Simulation summary

- BiVTi2 (space group P4/mmm): DFT (r2SCAN) (remark: without LO-TO splitting) highest-frequency Γ mode without LO–TO splitting 265 cm⁻¹
- ordered AlP0.5Sb0.5 (space group P3m1), (0001) in-plane biaxial strain of +2%: DFT (PBEsol) (remark: without LO-TO splitting) highest-frequency Γ mode without LO–TO splitting 405 cm⁻¹
- RhSi2 (space group Fm-3m): HISS (remark: without LO-TO splitting) highest-frequency Γ mode without LO–TO splitting 300 cm⁻¹
- ordered Ta0.5Nb0.5W (space group C2/m): hybrid DFT (HSE06) (remark: without LO-TO splitting) highest-frequency Γ mode without LO–TO splitting 245 cm⁻¹
- Mn4Fe (space group I4/m), at 6 GPa: MACE-MPA-0 (machine-learned potential) (remark: without LO-TO splitting) highest-frequency Γ mode without LO–TO splitting 239 cm⁻¹
- ordered In0.5Ga0.5Bi (space group P-4m2): DFT (r2SCAN) (remark: without LO-TO splitting) highest-frequency Γ mode without LO–TO splitting 177 cm⁻¹
- Pt2FeSb (space group I4/mmm): DFT (r2SCAN) (remark: without LO-TO splitting) highest-frequency Γ mode without LO–TO splitting 177 cm⁻¹
- CdCu2SiS2Te2 (space group C2), ε_[001] = -2%, uniaxial: DFT (PBEsol) (remark: without LO-TO splitting) highest-frequency Γ mode without LO–TO splitting 462 cm⁻¹
- thallium tetrafluoroaluminate (space group P4/mmm): BEEF-vdW (remark: without LO-TO splitting) highest-frequency Γ mode without LO–TO splitting 603 cm⁻¹
- LaZnN (space group P42/mmc): MACE-MPA-0 (machine-learned potential) (remark: without LO-TO splitting) highest-frequency Γ mode without LO–TO splitting 542 cm⁻¹
- Zn3Hg2CdSe6 (space group P3m1): DFT (r2SCAN) (remark: without LO-TO splitting) highest-frequency Γ mode without LO–TO splitting 233 cm⁻¹
- NaCl-type indium monophosphide, (110) in-plane biaxial strain of +0.5%: DFT (PBEsol) (remark: without LO-TO splitting) highest-frequency Γ mode without LO–TO splitting 174 cm⁻¹; vs expt.: unstrained InP (zinc blende (B3), F-43m): highest zone-centre phonon 306.9 cm⁻¹ (confocal micro-Raman)
- La2PtS (space group R-3m), on the lattice of La2PtSe: PET-OMat-S (machine-learned potential) (remark: without LO-TO splitting) highest-frequency Γ mode without LO–TO splitting 165 cm⁻¹
- ZnPdLa2As2O2 (space group P-4m2), (110) in-plane biaxial strain of +1.6%: DFT (PBEsol) (remark: without LO-TO splitting) highest-frequency Γ mode without LO–TO splitting 432 cm⁻¹
- TaBiCa2O6 (space group R-3): r2SCAN+D3(BJ)-ATM (remark: without LO-TO splitting) highest-frequency Γ mode without LO–TO splitting 763 cm⁻¹
- NiPtY (space group Imma): DFT (PBEsol) (remark: without LO-TO splitting) highest-frequency Γ mode without LO–TO splitting 266 cm⁻¹
- In4P2AsSb (space group R3m): PET-OMat-S (machine-learned potential) (remark: without LO-TO splitting) highest-frequency Γ mode without LO–TO splitting 296 cm⁻¹
- AlCoMn2 (space group P4mm): MACE-MPA-0 (machine-learned potential) (remark: without LO-TO splitting) highest-frequency Γ mode without LO–TO splitting 289 cm⁻¹
- AgTi3 (space group Pm-3n), (001) in-plane biaxial strain of -3%: DFT (PBEsol) (remark: without LO-TO splitting) highest-frequency Γ mode without LO–TO splitting 318 cm⁻¹
- CoSb3 (space group Im-3), at 1 GPa: DFT (r2SCAN) (remark: without LO-TO splitting) highest-frequency Γ mode without LO–TO splitting 273 cm⁻¹; vs expt.: CoSb3 (skutterudite, Im-3) at ambient pressure: highest zone-centre phonon 275 cm⁻¹ (infrared-active Fu mode, far-infrared reflection)
- silicon(IV) oxide (space group P2_1), pressurized to 8 GPa: DFT (r2SCAN) (remark: without LO-TO splitting) highest-frequency Γ mode without LO–TO splitting 1291 cm⁻¹; vs expt.: SiO2 (P42/mnm) at ambient pressure: highest zone-centre phonon 966.2 cm⁻¹ (Raman)
- Pd5ZnAs (space group P4/mmm): AM05 (remark: without LO-TO splitting) highest-frequency Γ mode without LO–TO splitting 251 cm⁻¹
- In2NaClBr2 (space group I4/mmm): PET-MAD-S 1.6 (machine-learned potential) (remark: without LO-TO splitting) highest-frequency Γ mode without LO–TO splitting 231 cm⁻¹
- rock-salt gallium monotelluride, +2.25% equibiaxial strain in (001), other strain components zero: DFT (PBEsol) (remark: without LO-TO splitting) highest-frequency Γ mode without LO–TO splitting 103 cm⁻¹; vs expt.: unstrained GaTe (monoclinic layered, C2/m): highest zone-centre phonon 283 cm⁻¹ (single crystal, 300 K, micro-Raman)